Relaxed structures from a DFT study of Li on Ba's site in BaTiO3 (R3m)

They can include metastable forms and reference structures, such as a clean host or a free molecule. Learned potentials proposed many of the starting structures, and made any amorphous part.

A periodic cell (Ba11LiO36Ti12, charge +2, atomic moments summing to 0.9 μB), relaxed in r2SCAN with forces of up to 0.22 eV/Å left:
60
Lattice="-5.6797 6.5584 -4.6628 2.8399 8.198 4.6628 5.6797 6.5584 -4.6628" pbc="T T T"
Ba -0.03 9.873 -6.979
O -2.845 9.821 -6.894
O -1.437 12.3 -6.915
O 1.401 12.279 -6.912
O -0.009 14.75 -6.933
O 1.481 17.27 -6.896
Ti -0.027 13.107 -6.04
Ti 2.616 8.304 -5.697
Li -5.009 6.97 -4.757
Ba 2.817 11.489 -4.67
O -2.961 6.54 -4.596
Ba -0.055 6.551 -4.638
O 2.821 6.556 -4.622
O -1.448 9.039 -4.565
O 1.374 9.032 -4.606
O 4.265 8.961 -4.647
O -0.032 11.447 -4.573
O 1.453 13.979 -4.57
O 4.218 13.963 -4.575
O 2.83 16.421 -4.587
O 1.398 18.84 -4.611
Ti 5.633 9.749 -3.64
Ti -0.152 9.959 -3.469
Ti 2.823 14.656 -3.528
Ba 2.812 8.195 -2.369
Ba 0.004 3.35 -2.337
O -1.417 5.782 -2.253
Ba -2.882 8.194 -2.326
O -1.444 10.733 -2.278
O 1.413 10.691 -2.252
O 2.815 13.133 -2.272
Ba 5.624 13.057 -2.335
Ba -0.004 13.15 -2.318
O 4.363 15.562 -2.251
O 1.382 5.793 -2.24
O -0.023 8.202 -2.231
O 4.178 10.664 -2.239
O 1.383 15.615 -2.237
O 5.736 17.914 -2.25
Ti -0.052 6.575 -1.269
Ti 2.8 11.472 -1.239
Ti 0.045 16.467 -1.221
Ti -2.923 11.367 -1.01
Ba 2.762 4.926 -0.002
O 4.253 7.391 0.018
Ba -0.043 9.85 0.02
Ba 5.675 9.854 -0.012
O 1.35 2.407 0.051
O -0.03 4.859 0.083
O 2.783 9.87 0.11
O -1.427 12.28 0.075
O 1.365 12.347 0.058
O 4.288 12.339 0.079
O 1.443 7.467 0.186
Ti 2.949 8.232 0.942
Ti -0.092 13.143 1.038
Ti 5.706 13.192 1.035
O 4.255 9.067 2.37
O 2.835 6.664 2.463
O 2.361 7.897 2.95

A periodic cell (Ba11LiO36Ti12, charge +3), relaxed in HSE06 with forces of up to 0.19 eV/Å left:
60
Lattice="-5.6797 6.5584 -4.6628 2.8399 8.198 4.6628 5.6797 6.5584 -4.6628" pbc="T T T"
Ba -0.014 9.831 -6.966
O 1.405 12.263 -6.933
O 0.021 14.738 -6.865
O -1.42 12.297 -6.751
O 1.499 17.391 -6.835
Ti 0.038 13.063 -6.047
Ba -2.831 11.438 -4.66
Ba 2.84 11.456 -4.675
Ba -0.037 16.319 -4.664
O -2.81 6.549 -4.639
O 2.817 6.544 -4.577
O -4.188 9.017 -4.613
O -1.323 8.988 -4.599
O 1.475 8.952 -4.619
O 4.342 8.991 -4.612
O 0.059 11.37 -4.567
O 1.482 13.923 -4.564
O 2.829 16.365 -4.575
Ti 0.03 9.787 -3.676
Ti 5.621 9.75 -3.636
Ti -2.677 4.998 -3.494
Ti 2.686 14.686 -3.457
Ti 2.617 4.836 -3.315
Ba -2.872 8.088 -2.363
Ba 2.891 8.149 -2.365
O 0.078 18.021 -2.363
Ba -0.034 3.286 -2.302
O -1.458 5.711 -2.321
O -1.383 10.572 -2.313
O 4.234 10.642 -2.256
Ba 0.003 13.071 -2.333
O 2.867 13.086 -2.275
Ba 5.615 13.092 -2.339
O 1.438 15.505 -2.328
O 4.336 15.591 -2.281
O 5.677 17.988 -2.338
O 1.4 5.683 -2.233
O 0.052 8.094 -2.215
O 1.489 10.656 -2.229
O -1.443 15.603 -2.207
Ti 2.856 11.431 -1.324
Ti 5.646 16.415 -1.34
Ti -2.694 11.085 -1.222
Ti -0.026 6.677 -1.1
Ti -0.172 16.262 -1.107
O -2.382 12.96 -0.935
O -1.382 7.32 -0.001
Ba 0.031 9.808 -0.004
O -1.497 12.277 -0.009
O 6.697 13.748 -0.018
Ba 2.846 14.744 -0.011
O 0.007 4.792 0.101
O 1.424 7.358 0.131
O 2.826 9.843 0.058
O 1.347 12.329 0.083
O 4.323 12.278 0.102
O 4.134 7.388 0.298
Ti 2.797 8.359 1.031
O 1.46 8.952 2.454
Li 2.56 8.315 4.11

A periodic cell (Ba11LiO36Ti12, charge +2, net moment 1 μB), relaxed in HSE06 with forces of up to 0.11 eV/Å left:
60
Lattice="-5.6797 6.5584 -4.6628 2.8399 8.198 4.6628 5.6797 6.5584 -4.6628" pbc="T T T"
O -2.788 9.802 -6.94
Ba 0.006 9.794 -6.92
O 2.823 9.809 -6.932
O 1.395 12.279 -6.882
O -0.009 14.713 -6.886
O -1.447 12.24 -6.792
O 1.503 17.288 -6.715
Ti -0.007 13.088 -6.031
Ba 2.828 11.484 -4.655
Ba -0.039 16.33 -4.654
O -2.828 6.546 -4.595
O 1.458 8.93 -4.557
O -4.221 9.032 -4.584
O -1.347 8.983 -4.551
O 4.282 9.033 -4.587
Ba -2.853 11.445 -4.563
O 4.283 13.927 -4.587
O 1.495 13.968 -4.553
O 3.023 6.499 -4.54
O 0.049 11.358 -4.547
O -1.441 13.95 -4.531
O 2.852 16.414 -4.494
Ti 5.623 9.735 -3.639
Ti 0.035 9.764 -3.638
Ti 2.735 14.81 -3.523
Ti 2.641 4.804 -3.166
Ba 5.663 13.047 -2.399
Ba 0.037 13.081 -2.376
Ba -2.895 8.169 -2.321
Ba 2.844 8.202 -2.278
O -1.383 10.621 -2.261
O 1.419 15.533 -2.252
O 1.409 5.682 -2.215
O -1.397 5.762 -2.205
O 0.024 8.119 -2.211
O 1.481 10.634 -2.209
O 4.229 10.628 -2.22
O 2.861 13.045 -2.214
O -2.8 13.085 -2.156
O -1.409 15.563 -2.153
O 4.345 15.551 -2.172
Ti -2.656 11.41 -1.308
Ti 2.842 11.424 -1.301
Ti 5.704 16.454 -1.329
Ti -0.165 6.615 -1.177
Ti -0.13 16.239 -1.098
Ba 0.028 9.796 0.002
Ba 2.791 14.702 0.009
O 0.012 4.816 0.14
O 1.476 7.368 0.114
O 2.852 9.799 0.124
O -1.458 12.284 0.12
O 1.328 12.332 0.128
O 4.468 12.337 0.129
O 6.866 13.86 0.065
Ti 2.832 8.156 1.044
Ti -0.098 13.089 1.036
Ba 2.763 11.438 2.337
O 1.431 9.021 2.474
Li 2.836 8.123 3.727

A periodic cell (Ba11LiO36Ti12, charge +1), relaxed in HSE06 with forces of up to 0.11 eV/Å left:
60
Lattice="-5.6797 6.5584 -4.6628 2.8399 8.198 4.6628 5.6797 6.5584 -4.6628" pbc="T T T"
Ba 0.003 9.829 -6.938
O 2.831 9.78 -6.903
O 1.42 12.278 -6.876
O 0.018 14.737 -6.885
O -1.422 12.282 -6.731
O 1.509 17.295 -6.731
Ti -0.001 13.1 -6.019
Ba 2.846 11.475 -4.651
Ba -0.025 16.337 -4.65
O -2.821 6.552 -4.59
O 4.304 9.045 -4.576
O -4.205 9.067 -4.59
Ba -2.848 11.453 -4.609
O 4.273 13.953 -4.579
O 2.929 6.467 -4.523
O 1.456 8.926 -4.549
O -1.334 9.002 -4.548
O 0.073 11.368 -4.531
O -1.413 13.971 -4.522
O 1.508 13.978 -4.545
O 2.846 16.427 -4.506
Ti 5.652 9.742 -3.641
Ti 0.05 9.772 -3.626
Ti 2.783 14.811 -3.552
Ti 2.622 4.834 -3.288
Ba 0.055 13.092 -2.37
Ba -2.881 8.17 -2.338
Ba 2.874 8.165 -2.316
O -1.378 10.625 -2.254
Ba 5.665 13.072 -2.344
O 0.078 18.028 -2.327
O 1.403 5.707 -2.223
O -1.387 5.769 -2.195
O 0.023 8.127 -2.203
O 1.484 10.633 -2.197
O 4.237 10.637 -2.206
O -2.768 13.084 -2.185
O 2.858 13.05 -2.207
O -1.401 15.579 -2.16
O 1.405 15.556 -2.235
O 4.316 15.575 -2.211
Ti -2.657 11.425 -1.32
Ti 2.86 11.429 -1.282
Ti 5.693 16.402 -1.302
Ti -0.125 6.602 -1.19
Ti -0.101 16.249 -1.146
Ba 0.046 9.804 0.011
O 6.781 13.631 0.011
Ba 2.805 14.705 -0.002
O 0.013 4.842 0.14
O 1.485 7.367 0.123
O 2.847 9.792 0.139
O -1.458 12.291 0.116
O 1.312 12.333 0.138
O 4.321 12.283 0.151
Ti -0.105 13.109 1.038
Ti 2.846 8.156 1.052
Ba 2.765 11.432 2.35
O 1.42 8.995 2.486
Li 2.654 8.011 3.813

A periodic cell (Ba11LiO36Ti12, charge -1), relaxed in HSE06:
60
Lattice="-5.6797 6.5584 -4.6628 2.8399 8.198 4.6628 5.6797 6.5584 -4.6628" pbc="T T T"
O -2.852 9.766 -6.856
O 2.855 9.764 -6.859
O -1.407 12.296 -6.861
O 1.415 12.297 -6.864
O 0.007 14.75 -6.867
O 1.478 17.265 -6.856
Ti 0.006 13.107 -6.022
Ba -2.845 11.462 -4.665
Ba 2.848 11.467 -4.665
O -2.813 6.528 -4.549
O 2.818 6.523 -4.545
O -1.385 9.035 -4.526
O 1.387 9.035 -4.525
O -4.269 9.062 -4.549
O 4.279 9.055 -4.549
O 0.003 11.429 -4.545
O 1.466 13.963 -4.547
O 4.227 13.959 -4.532
O 2.845 16.362 -4.524
O 1.385 18.845 -4.55
Ti 0 9.833 -3.599
Ti 5.68 9.764 -3.63
Ti 2.836 14.749 -3.602
Ba 2.856 8.188 -2.361
Ba -0.006 13.117 -2.354
Ba -2.85 8.205 -2.348
Ba 5.686 13.099 -2.34
Ba 2.843 18.034 -2.34
O -1.383 5.77 -2.198
O 1.383 5.77 -2.199
O -0.003 8.172 -2.196
O -1.455 10.711 -2.203
O 1.452 10.683 -2.201
O 4.212 10.681 -2.194
O -2.835 13.141 -2.168
O 2.838 13.084 -2.209
O -1.434 15.566 -2.167
O 1.364 15.582 -2.207
O 4.319 15.581 -2.199
Ti -0.004 6.546 -1.266
Ti -2.839 11.523 -1.251
Ti 2.836 11.481 -1.261
Ti -0.04 16.367 -1.254
Ti 5.718 16.368 -1.258
Ba -0.004 9.848 -0.004
Ba 5.687 9.849 -0.007
Ba 2.84 14.749 -0.002
O 0 4.876 0.124
O 1.455 7.399 0.129
O 4.221 7.407 0.114
O 2.837 9.81 0.126
O -1.376 12.289 0.114
O 1.379 12.327 0.122
O 4.304 12.322 0.125
Ti 2.843 8.194 1.035
Ti 5.737 13.145 1.03
Ti -0.056 13.15 1.029
Ba 2.838 11.487 2.316
O 1.436 9.007 2.499
Li 2.828 8.198 3.735

A periodic cell (Ba11LiO36Ti12, net moment 1 μB), relaxed in HSE06:
60
Lattice="-5.6797 6.5584 -4.6628 2.8399 8.198 4.6628 5.6797 6.5584 -4.6628" pbc="T T T"
O 2.83 9.774 -6.876
O -1.415 12.289 -6.865
O 1.408 12.285 -6.872
O 0.01 14.745 -6.853
O 1.506 17.267 -6.881
O -2.865 9.749 -6.85
Ti 0.001 13.099 -6.03
Ba -2.835 11.439 -4.681
Ba 2.848 11.441 -4.686
Ba 0.003 16.393 -4.662
O -2.811 6.514 -4.561
O 2.821 6.512 -4.567
O -4.304 8.996 -4.559
O 4.318 8.992 -4.569
O 2.85 16.387 -4.574
O 1.381 18.818 -4.556
O -1.392 9.012 -4.539
O 1.39 9.026 -4.537
O -0.003 11.411 -4.547
O 1.486 13.949 -4.549
O 4.23 13.955 -4.53
Ti -0.003 9.819 -3.606
Ti 5.684 9.772 -3.632
Ti 2.847 14.639 -3.557
Ba -2.848 8.145 -2.359
Ba 2.858 8.17 -2.366
Ba -0.015 13.091 -2.348
O 2.842 13.113 -2.25
Ba 5.712 13.1 -2.316
Ba 2.832 18.03 -2.335
O -1.372 5.77 -2.201
O 1.393 5.769 -2.2
O 0.015 8.164 -2.187
O -1.449 10.668 -2.201
O 1.468 10.686 -2.217
O 4.215 10.679 -2.222
O -2.843 13.123 -2.207
O -1.483 15.552 -2.161
O 1.347 15.575 -2.227
O 4.306 15.585 -2.223
Ti 0.008 6.542 -1.269
Ti 2.851 11.454 -1.27
Ti -0.027 16.357 -1.259
Ti 5.693 16.378 -1.276
Ti -2.811 11.294 -1.116
Ba 0.03 9.823 0.005
Ba 2.842 14.737 -0.003
O 0.005 4.852 0.117
O 4.228 7.42 0.129
O 2.847 9.836 0.094
O -1.4 12.28 0.066
O 1.364 12.328 0.104
O 4.299 12.321 0.1
O 1.48 7.386 0.177
Ti -0.077 13.144 1.004
Ti 5.755 13.148 1.008
Ti 2.87 8.245 1.051
Ba 2.837 11.553 2.272
O 1.437 9.047 2.485
Li 2.786 8.992 3.978

A periodic cell (Ba11LiO36Ti12, charge +3), relaxed in DD-RSH-CAM with forces of up to 0.15 eV/Å left:
60
Lattice="-5.6797 6.5584 -4.6628 2.8399 8.198 4.6628 5.6797 6.5584 -4.6628" pbc="T T T"
Ba -0.019 9.83 -6.971
O 1.415 12.264 -6.941
O 0.025 14.736 -6.866
O 1.518 17.372 -6.82
O -1.412 12.304 -6.745
Ti 0.051 13.058 -6.065
Ba -2.828 11.451 -4.651
Ba 2.851 11.456 -4.677
Ba -0.045 16.31 -4.654
O 2.806 6.544 -4.568
O -2.805 6.551 -4.638
O -4.192 9.017 -4.615
O -1.307 8.996 -4.598
O 1.478 8.955 -4.632
O 4.341 8.994 -4.611
O 0.069 11.37 -4.572
O 1.48 13.918 -4.568
O 2.836 16.35 -4.578
Ti 0.038 9.799 -3.678
Ti 5.623 9.748 -3.647
Ti -2.681 4.997 -3.491
Ti 2.678 14.681 -3.461
Ti 2.604 4.841 -3.314
Ba -2.864 8.093 -2.363
Ba 2.893 8.15 -2.369
O 0.075 18.038 -2.36
Ba -0.043 3.281 -2.305
O -1.457 5.72 -2.33
O -1.37 10.566 -2.314
Ba -0.002 13.066 -2.333
O 2.872 13.095 -2.284
Ba 5.623 13.076 -2.342
O 1.447 15.496 -2.331
O 4.342 15.589 -2.282
O 5.676 17.977 -2.332
O 1.398 5.691 -2.228
O 0.051 8.095 -2.224
O 4.226 10.643 -2.247
O 1.509 10.665 -2.232
O -1.432 15.616 -2.201
Ti 2.861 11.439 -1.319
Ti 5.64 16.414 -1.336
Ti -2.681 11.063 -1.221
Ti -0.019 6.691 -1.107
Ti -0.177 16.263 -1.097
O -2.397 12.927 -0.921
O -1.372 7.314 -0.005
Ba 0.039 9.812 -0.011
O -1.493 12.261 -0.01
O 6.671 13.744 -0.005
Ba 2.847 14.746 -0.018
O 0.015 4.786 0.104
O 1.415 7.38 0.122
O 2.822 9.857 0.051
O 1.333 12.339 0.091
O 4.318 12.291 0.113
O 4.11 7.403 0.321
Ti 2.783 8.382 1.031
O 1.459 8.944 2.455
Li 2.514 8.272 4.096

A periodic cell (Ba11LiO36Ti12, charge +2, net moment 1 μB), relaxed in DD-RSH-CAM:
60
Lattice="-5.6797 6.5584 -4.6628 2.8399 8.198 4.6628 5.6797 6.5584 -4.6628" pbc="T T T"
O -2.796 9.809 -6.927
Ba 0.004 9.792 -6.92
O 2.821 9.812 -6.935
O 1.385 12.282 -6.886
O -0.017 14.709 -6.888
O -1.448 12.244 -6.791
O 1.528 17.304 -6.69
Ti -0.015 13.087 -6.041
Ba 2.826 11.487 -4.66
Ba -0.031 16.329 -4.655
O -2.833 6.545 -4.598
O 1.447 8.938 -4.559
O -4.228 9.021 -4.581
O 4.273 9.031 -4.596
Ba -2.856 11.441 -4.561
O 4.292 13.922 -4.585
O 1.51 13.974 -4.55
O 3.01 6.51 -4.528
O -1.343 8.987 -4.543
O 0.048 11.354 -4.549
O -1.446 13.957 -4.537
O 2.873 16.398 -4.492
Ti 5.614 9.713 -3.654
Ti 0.029 9.77 -3.633
Ti 2.749 14.81 -3.527
Ti 2.638 4.81 -3.153
Ba 5.663 13.036 -2.401
Ba 0.046 13.092 -2.391
Ba -2.897 8.17 -2.322
Ba 2.837 8.202 -2.28
O -1.373 10.627 -2.26
O 1.422 15.538 -2.255
O 1.405 5.682 -2.2
O -1.393 5.765 -2.2
O 0.026 8.111 -2.209
O 1.49 10.635 -2.209
O 4.23 10.62 -2.216
O 2.866 13.031 -2.203
O -2.788 13.088 -2.156
O -1.407 15.566 -2.153
O 4.351 15.554 -2.17
Ti -2.635 11.421 -1.308
Ti 2.846 11.412 -1.307
Ti 5.698 16.465 -1.332
Ti -0.162 6.614 -1.181
Ti -0.129 16.236 -1.101
Ba 0.037 9.791 0.003
Ba 2.786 14.699 0.004
O 1.482 7.369 0.121
O 2.854 9.794 0.123
O -1.453 12.281 0.112
O 1.315 12.336 0.131
O 6.828 13.869 0.058
O 0.01 4.794 0.152
O 4.477 12.342 0.151
Ti 2.836 8.158 1.04
Ti -0.103 13.093 1.029
Ba 2.761 11.436 2.329
O 1.421 9.023 2.476
Li 2.815 8.123 3.697

A periodic cell (Ba11LiO36Ti12, charge +1), relaxed in DD-RSH-CAM:
60
Lattice="-5.6797 6.5584 -4.6628 2.8399 8.198 4.6628 5.6797 6.5584 -4.6628" pbc="T T T"
O -2.77 9.844 -6.992
Ba -0.004 9.829 -6.931
O 2.823 9.777 -6.9
O 1.416 12.282 -6.881
O 0.018 14.736 -6.887
O -1.415 12.294 -6.73
O 1.539 17.307 -6.708
Ti -0.002 13.103 -6.025
Ba 2.848 11.478 -4.654
Ba -0.016 16.332 -4.654
O -2.83 6.554 -4.598
O 4.297 9.039 -4.582
O -4.209 9.059 -4.593
Ba -2.844 11.45 -4.613
O 4.284 13.951 -4.576
O 2.902 6.466 -4.518
O 1.451 8.931 -4.549
O -1.327 9.009 -4.537
O 0.081 11.363 -4.532
O -1.414 13.977 -4.525
O 1.528 13.986 -4.541
O 2.871 16.41 -4.502
Ti 5.65 9.719 -3.656
Ti 0.049 9.78 -3.618
Ti 2.81 14.811 -3.559
Ti 2.602 4.838 -3.284
Ba 0.07 13.097 -2.385
Ba -2.88 8.177 -2.341
Ba 2.872 8.165 -2.319
O -1.364 10.634 -2.256
Ba 5.673 13.067 -2.348
O 1.395 5.707 -2.214
O -1.383 5.779 -2.187
O 0.026 8.12 -2.198
O 1.498 10.633 -2.196
O 4.243 10.632 -2.201
O 2.867 13.033 -2.197
O -2.759 13.089 -2.181
O -1.391 15.588 -2.174
O 1.401 15.566 -2.238
O 4.314 15.574 -2.208
Ti -2.633 11.434 -1.318
Ti 2.874 11.418 -1.284
Ti 5.68 16.411 -1.301
Ti -0.121 6.604 -1.192
Ti -0.099 16.242 -1.153
Ba 0.06 9.805 0.012
O 6.738 13.631 0.016
Ba 2.794 14.708 -0.009
O 1.496 7.365 0.128
O 2.848 9.781 0.14
O -1.459 12.287 0.112
O 1.291 12.343 0.147
O 0.014 4.819 0.151
O 4.306 12.281 0.161
Ti -0.118 13.118 1.03
Ti 2.855 8.154 1.054
Ba 2.754 11.429 2.343
O 1.408 8.997 2.491
Li 2.594 7.996 3.793

A periodic cell (Ba11LiO36Ti12, charge -1), relaxed in DD-RSH-CAM with forces of up to 0.11 eV/Å left:
60
Lattice="-5.6797 6.5584 -4.6628 2.8399 8.198 4.6628 5.6797 6.5584 -4.6628" pbc="T T T"
O -2.846 9.762 -6.856
O 2.85 9.758 -6.858
O -1.402 12.3 -6.856
O 1.411 12.299 -6.861
O 0.005 14.746 -6.862
O 1.487 17.262 -6.851
Ti 0.007 13.108 -6.032
Ba -2.846 11.457 -4.67
Ba 2.849 11.464 -4.672
O -2.82 6.53 -4.551
O 2.825 6.523 -4.545
O -1.376 9.037 -4.518
O 1.382 9.035 -4.521
O 4.284 9.049 -4.548
O -4.278 9.055 -4.546
O 0.004 11.425 -4.547
O 1.47 13.961 -4.549
O 4.225 13.957 -4.529
O 2.848 16.351 -4.516
O 1.383 18.855 -4.547
Ti 0.004 9.837 -3.6
Ti 5.678 9.756 -3.635
Ti 2.836 14.743 -3.604
Ba 2.849 8.19 -2.359
Ba 0 13.114 -2.356
Ba -2.845 8.204 -2.344
Ba 5.68 13.097 -2.342
Ba 2.843 18.029 -2.34
O -1.382 5.774 -2.197
O 1.38 5.777 -2.195
O -0.004 8.167 -2.192
O -1.462 10.712 -2.2
O 1.459 10.685 -2.197
O 4.204 10.679 -2.191
O -2.836 13.139 -2.169
O 2.838 13.078 -2.208
O -1.433 15.566 -2.171
O 1.36 15.587 -2.203
O 4.321 15.585 -2.196
Ti -0.005 6.547 -1.27
Ti 2.839 11.484 -1.26
Ti -0.043 16.37 -1.258
Ti 5.723 16.367 -1.265
Ti -2.839 11.527 -1.248
Ba -0.011 9.853 -0.002
Ba 5.691 9.853 -0.004
Ba 2.84 14.747 -0.006
O -0.001 4.861 0.13
O 1.453 7.401 0.13
O 4.218 7.408 0.11
O 2.832 9.806 0.129
O -1.378 12.296 0.117
O 1.371 12.333 0.132
O 4.316 12.331 0.133
Ti 2.843 8.192 1.028
Ti -0.063 13.161 1.022
Ti 5.745 13.156 1.029
Ba 2.841 11.494 2.315
O 1.438 9.005 2.495
Li 2.83 8.198 3.701

A periodic cell (Ba11LiO36Ti12, net moment 1 μB), relaxed in DD-RSH-CAM with forces of up to 0.13 eV/Å left:
60
Lattice="-5.6797 6.5584 -4.6628 2.8399 8.198 4.6628 5.6797 6.5584 -4.6628" pbc="T T T"
Ba -0.007 9.824 -6.984
O 2.834 9.764 -6.869
O -1.41 12.289 -6.865
O 1.404 12.285 -6.875
O 0.007 14.732 -6.858
O 1.513 17.251 -6.871
O -2.862 9.742 -6.847
Ti 0 13.094 -6.039
Ba -2.84 11.431 -4.699
Ba 2.843 11.434 -4.693
Ba -0.001 16.385 -4.667
O -2.82 6.509 -4.562
O 2.822 6.511 -4.564
O -4.317 8.987 -4.562
O 4.325 8.989 -4.572
O 2.849 16.379 -4.57
O 1.378 18.81 -4.551
O -1.386 9.016 -4.526
O 1.388 9.023 -4.53
O -0.009 11.407 -4.541
O 1.494 13.949 -4.546
O 4.228 13.952 -4.524
Ti 0 9.819 -3.607
Ti 5.681 9.771 -3.636
Ti 2.85 14.634 -3.557
Ba -2.848 8.136 -2.364
Ba 2.856 8.166 -2.369
Ba -0.013 13.094 -2.349
O 2.847 13.11 -2.252
Ba 5.719 13.099 -2.313
O -1.365 5.779 -2.193
O 1.384 5.778 -2.194
O 0.013 8.167 -2.185
O -1.459 10.667 -2.195
O 1.477 10.694 -2.209
O 4.21 10.681 -2.22
O -2.839 13.114 -2.212
O -1.478 15.569 -2.171
O 1.339 15.575 -2.226
O 4.314 15.581 -2.221
Ti 0.007 6.554 -1.271
Ti 2.856 11.456 -1.272
Ti -0.031 16.356 -1.262
Ti 5.696 16.371 -1.281
Ti -2.816 11.276 -1.107
Ba 0.027 9.826 0.011
Ba 2.839 14.738 -0.009
O 0.009 4.844 0.125
O 4.215 7.423 0.133
O 2.845 9.842 0.09
O -1.4 12.265 0.072
O 1.356 12.332 0.108
O 4.312 12.328 0.106
O 1.484 7.401 0.177
Ti 2.868 8.263 1.045
Ti -0.089 13.139 0.992
Ti 5.763 13.153 1.005
Ba 2.838 11.572 2.262
O 1.444 9.053 2.484
Li 2.796 9.051 3.953
